DFT results

## cubic InMg₃ (Pm3̄m, #221), with the lattice vectors of Ag₃In
LDA results
calculated Eg: 0.00 eV
experimental value: unstrained InMg3 (AuCu3 type, Pm-3m): band gap 0 eV (a metal, no gap)

## monoclinic GeSi₂O₆ (C2, #5), (100) biaxial strain, ε = -0.8%
PBEsol results
strain energy: 0.627 meV atom⁻¹
mean in-plane normal stress in the tension-positive convention: -0.668 GPa

## tetragonal GeSb₂Se₄ (I4̄m2, #119)
MACE-MPA-0 (machine-learned potential) results
min. optical phonon freq. at Γ (imag. as negative): -105.1 1/cm

## CsFeTiF6 (Imma)
r2SCAN results
largest local spin magnetic moment μ_spin: 3.710 μ_B

## MnFeNi2 (Pmmm), -3.6% biaxial strain in the (001) plane, other dimensions held
MEAM (force field) results
strain energy: 42.68 meV atom⁻¹
mean in-plane normal stress in the tension-positive convention: -17.98 GPa

## orthorhombic Ge₉C (Imm2, #44)
PBEsol results
remark: doubtful
N(E) within ~0.2 eV of EF: 0.057 states/eV per atom

## trigonal NbHf₂O₆ (P3̄m1, #164), (0001) biaxial strain, ε = +3%
r2SCAN results
remark: doubtful
strain energy: 16.52 meV atom⁻¹

## monoclinic ordered HfBr₁.₅Cl₁.₅ (Cm, #8)
PBE+D3(BJ) results
mean atomic volume: 26.2 Å^3/atom

## orthorhombic ordered Sn₀.₅Ge₀.₅O₂ (Pmn2₁, #31)
RPBE results
harmonic mean of the directional hole effective masses: 1.537 m₀

## GaSe, sheet, +1.5% uniaxial strain along a shortest lattice vector, other dimensions held
PBEsol results
remark: without LO-TO splitting
highest-frequency Γ mode without LO–TO splitting: 309 1/cm

## monoclinic NiPtIr₂Si₄ (Pm, #6)
PBE results
cell length a: 5.377 angstrom
cell parameter along the b axis: 3.513 angstrom
lattice constant c: 6.015 angstrom
crystal density: 10.97 g cm⁻³
average nearest-neighbor distance ⟨dNN⟩: 2.387 angstrom
conventional-cell β: 90.11 °

## hexagonal BiAs (P6₃/mmc, #194)
revPBE results
formation enthalpy: 0.09 eV/atom

## RbKAs2F12 (P-1), on the lattice of CsKAs2F12
HSE06@PBE results
calculated min. direct gap: 7.727 eV

## trigonal ordered In₀.₂₅Ga₀.₇₅Se (P3m1, #156)
LDA results
formation enthalpy: -0.53 eV/atom

## CdPb3O4, sheet, +0.8% biaxial strain in its plane
HSE06@PBE results
ionisation energy: 5.13 eV

## tetragonal Al₂Ag₂Li (P4/nmm, #129)
PBE+D3(BJ) results
remark: doubtful
N(E) within ~0.2 eV of EF: 0.403 states/eV per atom

## trigonal Cd₆S₅Se (P3m1, #156)
HSE06@PBE results
calculated min. direct gap: 1.615 eV

## rock-salt YS (Fm-3m)
PBEsol results
bulk elastic modulus: 105 GPa
experimental value: bulk modulus 93 GPa

## rhombohedral ScInZn₃O₆ (R3m, #160)
PBE results
formation enthalpy: -1.90 eV/atom

## rhombohedral ordered Hg₀.₂Zn₀.₈S₀.₈Se₀.₂ (R3m, #160)
PBEsol results
effective mass of electrons: 0.12 m₀

## rhombohedral NiBiO₃ (R3c, #161)
PBE results
cell length a: 5.510 angstrom
lattice constant c: 13.42 angstrom
crystal density: 8.914 g cm⁻³
average nearest-neighbor distance ⟨dNN⟩: 2.049 angstrom
shortest Ni–X distance (X in the first shell): 1.971 angstrom
maximum first-shell Ni–neighbour separation r_max: 2.004 angstrom

## CsH2PO4 (P21/m), -4.5% uniaxial strain along [001]
r2SCAN results
cell length a: 4.935 angstrom
cell parameter along the b axis: 6.408 angstrom
lattice constant c: 7.527 angstrom
crystal density: 3.349 g cm⁻³
average nearest-neighbor distance ⟨dNN⟩: 1.457 angstrom
shortest P–X distance (X in the first shell): 1.502 angstrom
experimental value: CsH2PO4 (monoclinic, paraelectric room-temperature phase, P21/m): a = 7.907, b = 6.388, c = 4.888 Å (300 K, powder X-ray diffraction, on the paper's own axes); unstrained CsH2PO4 (P21/m): density 3.304 g/cm³ (298 K)

## hexagonal ordered W₀.₅Mo₀.₅Co₃ (P6̄m2, #187), (112̄0) biaxial strain, ε = -0.8%
WC results
N(E) within ~0.2 eV of EF: 0.907 states/eV per atom
electron spin polarization in an energy window around EF: -1.46 %
largest local spin magnetic moment μ_spin: 0.226 μ_B

## fct FePt
PBE results
cell length a: 3.216 angstrom
lattice constant c: 2.742 angstrom
crystal density: 14.69 g cm⁻³
average nearest-neighbor distance ⟨dNN⟩: 2.655 angstrom
experimental value: a = 2.722, c = 3.7 Å (diffraction); FePt (tetraferroplatinum, tetragonal, P4/mmm): density 15.16 g/cm³

## orthorhombic Os₄MnBa₂Si₄ (Cmcm, #63)
PBE results
mean atomic volume: 19.7 Å^3/atom

## monoclinic TiGeN₂O (Cm, #8)
revPBE results
harmonic mean of the directional hole effective masses: 1.534 m₀

## trigonal Zn₅MgO₆ (P3̄m1, #164), uniaxial strain ∥ [112̄0]: -3%
PBE results
remark: doubtful
harmonic mean of the directional hole effective masses: 1.038 m₀

## rhombohedral Mn₃NiLi₂O₈ (R3̄m, #166), (0001) biaxial strain, ε = -1%
PBE results
remark: not the ground state
net spin moment: 0.78 μ_B/atom
experimental value: unstrained LiNi0.5Mn1.5O4 (alloy, spinel): saturation moment per atom 0.469 μB (4.2 K)

## Ge2SSe (Amm2)
r²SCAN+rVV10 results
effective mass of electrons: 0.28 m₀

## monoclinic ordered In₀.₈Ga₀.₂P₀.₂Sb₀.₈ (Cm, #8), (010) biaxial strain, ε = +1%
PET-MAD-S 1.6+D3(BJ) (machine-learned potential) results
strain energy: 1.750 meV atom⁻¹
mean in-plane normal stress in the tension-positive convention: 0.904 GPa

## orthorhombic ordered Si₀.₅Ge₀.₅ (Ama2, #40), uniaxial strain ∥ [010]: +2%
PBEsol results
maximum first-shell Si–neighbour separation r_max: 2.434 angstrom
average Poisson strain: -0.540 %

## ordered W₀.₅Mo₀.₅S₂, nanosheet
LAK results
ionisation energy: 6.03 eV